Computed values

strontium bismuth oxide (SrBiO3) [P2_1/c], biaxially strained by +3% in the (001) plane by r2SCAN meta-GGA → strain energy E_s 19.18 meV/atom, average in-plane stress (tensile positive) 6.606 GPa
PbHgTe2 [P3m1] by DFT (PBEsol) → computed E_g^dir 0.370 eV
Pt2GeSi [Pmc2_1] by DFT (PBEsol) → volume 15.6 Å³/atom
yavapaiite-type BaMoP2O8, under uniaxial strain of +2% in the [001] direction by MACE-MPA-0 (machine-learned potential) → strain energy E_s 1.559 meV/atom, longitudinal stress in uniaxial tension (+) or compression (−) 1.729 GPa
BiAsSeTe2 [R3m] by r²SCAN+D3(BJ) → computed band gap 0.43 eV
alpha′-CoFe by MACE-MPA-0 (machine-learned potential) → bulk modulus 212 GPa; vs observed: bulk modulus = 188 GPa (300 K)
niobium carbide (NbC) [P-6m2] by DFT (PBE) → volumetric mass density 7.495 g/cc, average nearest-neighbour interatomic distance 2.276 Å, a-axis lattice constant 3.054 Å, c 2.878 Å, ⟨d_NN⟩ (C site, 6-fold coordination) 2.276 Å; vs observed: NbC (cubic, Fm-3m): density = 7.82 g/cm³ (theoretical (fully dense))
copper indium aluminum oxide (Cu4In3AlO8) [P2/m], under uniaxial strain of -0.5% in the [001] direction by r2SCAN meta-GGA (remark: doubtful) → direction-averaged hole mass m_h (harmonic mean) 3.250 m_0
tantalum sulfide (TaS2), 2D sheet by r²SCAN+SOC → computed band gap 0.00 eV
CoAuGa2Al2 [R-3m] by DFT (PBE) → DOS within ~0.2 eV of E_F 0.516 states/eV per atom
hafnium zirconium sulfide (HfZrS4) [R-3m] by DFT (PBEsol) → volume 18.3 Å³/atom
ScInAlN3 [I4mm], +2% uniaxial strain along [110] by DFT (PBEsol) → avg. transverse strain ε_T -0.529 %
Pt-Fe-Ni compound PtFeNi6 [Cmmm] by r2SCAN meta-GGA → DOS within ~0.4 eV of E_F 0.916 states/eV per atom, DOS spin polarization near E_F -66.35 %, highest spin moment of any atom 3.159 μ_B
Cd3In2GeO8 [Cm] by SevenNet-0 (machine-learned potential) → lowest zone-centre optic mode frequency (negative when imaginary) 46.94 cm^-1
Pd2Ni2GeSi3 [Pm], +1.5% biaxial strain in the (001) plane, other dimensions held by DFT (PBE) → computed band gap 0.00 eV
PtNiGe2 [Pmn21], +1% biaxial strain in the (001) plane, other dimensions held by r2SCAN meta-GGA → average nearest-neighbour interatomic distance 2.436 Å, minimum first-shell coordination distance d_min of Ge 2.421 Å, largest Ge–ligand distance in the first coordination shell 2.605 Å